Calculated properties

[DFT-r2SCAN] Mg₃Te₂S [#9], (001) in-plane biaxial strain of +1.5%: E_strain = 3.321 meV/atom, average in-plane stress (tensile positive) = 1.183 GPa
[DFT-r2SCAN] Sc₄ZrN₄ [#87]: formation energy from the elements = -1.91 eV/atom
[DFT (LDA)] CuCdGaS₃ [#8]: cell volume per atom = 19.9 Å³ per atom
[rSCAN] Pb₂Mg₂STe₂Se [#38]: formation energy from the elements = -0.84 eV/atom
[DFT (LDA)] La2PtPdP2 [P-6m2], +2% biaxial strain in the (0001) plane: calculated energy gap = 0.00 eV
[DFT-r2SCAN] SrNi2Al9 [P6/mmm]: average DOS within approximately ±0.4 eV of the Fermi level = 0.335 states/eV per atom
[DFT-HSE06] PbRuTeO₆ [#149], (0001) in-plane biaxial strain of +1%: lowest optical-branch frequency at the BZ center (negative for an imaginary mode) = 65.60 cm-1
[optB86b-vdW] Al2InGaTe2SeS [Cm] (remark: doubtful: it includes the strain energy of another functional's geometry): formation energy from the elements = -0.51 eV/atom
[DFT-PBEsol] LuSc₃S₄F₄ [#107]: formation energy from the elements = -2.83 eV/atom
[DFT-PBEsol] Li2BeSnSe4 [I-4]: lowest optical-branch frequency at the BZ center (negative for an imaginary mode) = 68.22 cm-1, ⟨ε∞⟩ = 6.350, isotropically averaged refractive index n(λ → ∞) = 2.520, linear birefringence (e-ray index minus o-ray index) = 0.123
[r2SCAN+rVV10] CsNaMoCl₆ [#149], (0001) in-plane biaxial strain of -1.2%: net magnetization = 0.22 μ_B/atom
[PBE0] CaMg₅Se₆ [#12], (100) in-plane biaxial strain of +0.5%: calculated smallest direct gap = 3.961 eV
[HISS+SOC] TiS (titanium(II) sulfide) [#187]: cell volume per atom = 14.3 Å³ per atom; vs observed: TiS (R-3m): volume = 14.86 Å³/atom (diffraction)
[DFT-r2SCAN] ordered Cd₀.₂₅Hg₀.₇₅Se [#8]: avg. distance from Cd to its 4 NNs = 2.661 angstrom, avg. distance from Hg to its 4 NNs = 2.677 angstrom
[DFT-r2SCAN] Cu2Ga3 [P-3m1], +2.25% uniaxial strain along [0001], other dimensions held: average DOS within approximately ±0.2 eV of the Fermi level = 0.349 states/eV per atom, E_strain = 4.051 meV/atom, uniaxial normal stress (compression negative) = 3.388 GPa
[DFT-HSE06] Ba2CaS3 [Immm]: calculated smallest direct gap = 3.218 eV
[DD-RSH-CAM] Y₂SnSe₄ [#12]: calculated energy gap = 1.45 eV
[rVV10] AuC2N3 [Cmcm]: cell volume per atom = 14.2 Å³ per atom
[v2-sregTM] Mo₂ZrS₃Te₃ [#156], lattice fixed to that of Hf₂ZrS₃Te₃: average DOS within approximately ±0.2 eV of the Fermi level = 0.437 states/eV per atom, spin polarization P close to the Fermi level = 51.67 %, highest spin moment of any atom = 2.011 Bohr magnetons
[DFT (LDA)] K2AlO2F [P-3m1] (remark: doubtful: it includes the strain energy of another functional's geometry): formation energy from the elements = -2.68 eV/atom
[DD-PBE0] NaCuSe [#63], under an applied pressure of 4 GPa: calculated smallest direct gap = 3.079 eV
[DFT-r2SCAN] LiRuAs [P-62m]: ρ_calc = 7.149 g/cm3, average nearest-neighbor distance = 2.474 angstrom, lattice constant a = 6.525 angstrom, c = 3.458 angstrom, average of the 11 shortest interatomic distances from the Li site = 2.745 angstrom
[PET-OMat-S (machine-learned potential)] CdV2O4 [Fd-3m] (remark: not the ground state): cell volume per atom = 12.4 Å³ per atom; vs observed: volume = 11.74 Å³/atom (diffraction)
[rev-vdW-DF2] PN2Cl5 [P1]: electron effective mass m* = 2.54 m_e